Benchmark for KCeSiS4 (P21/m)

Band gap: calculated: r2SCAN+rVV10 0.84 eV; DFT-HSE06 3.29 eV | expt.: 2.68 eV (optical gap, powder, diffuse reflectance)
Volume: calculated: r2SCAN+rVV10 24.95 Å³/atom | expt.: 25.07 Å³/atom (diffraction)